When monoclinic arsenic triselenide (P21/c) ((010) plane strained biaxially by +1.5%) is calculated with rVV10, the average volume per atom is 27.2 Å³/atom. In experiments on unstrained As2Se3 (P21/c), the volume is 25.62 Å³/atom (diffraction).
When AgTeS (P1) is calculated with PET-OMat-S (machine-learned potential) (remark: doubtful: the cell and its end members may not have kept one structure), the AgS2–AgTe2 mixing energy (Cc endmembers as reference) is 30.11 meV per atom.
We ran DD-r2SCANH on TaCs3S2Se2 (Fmm2) ((001) plane strained biaxially by -2%) and found that its calculated lowest direct band-gap energy E_dir is 4.573 eV.
We ran DFT-LDA on Al3Co2Ti (P4/mmm) and found that its density of states within about 0.4 eV of the Fermi energy is 0.625 states/eV per atom.